Computed values

Al7As2Sb5 in R3m was studied in DFT (PBEsol) (remark: without LO-TO splitting), where its top zone-centre optical mode equals 359 cm-1.

Within DSH, anti-La2O3-type magnesium nitride is found to have a computed bandgap of 3.24 eV. When Mg3N2 (Ia-3) is measured, the band gap is 2.8 eV.

Within EAM (force field), Ru (ruthenium) (under uniaxial strain of +3% in the [11-20] direction, other dimensions fixed) is found to have a strain energy E$_{s}$ of 13.18 meV/atom and a longitudinal stress in uniaxial tension (+) or compression (−) of 9.205 GPa.

TaNbPt$_{2}$Au$_{8}$ in C2/m was studied in r2SCAN+SOC, where its density of states N(E) averaged over approximately E$_{F}$ ± 0.4 eV equals 0.632 states/eV per atom.

Within TM, In4N2PAs in Pmm2 is found to have an E$_{form}$ of 0.08 eV/atom.

KPtO$_{6}$I in P312 was studied in r2SCAN meta-GGA, where its volume per atom equals 15.6 Å3/atom.

Within r2SCAN meta-GGA, BeZn4S3Te2 in R3m (+2% biaxial strain in the (10-10) plane, other dimensions held) is found to have a lowest optical phonon frequency at Γ (imaginary shown as negative) of 37.04 cm-1.

Y$_{2}$HfN$_{3}$ in C2/m was studied in HSE06 hybrid DFT, where its density of states N(E) averaged over approximately E$_{F}$ ± 0.4 eV equals 0.154 states/eV per atom.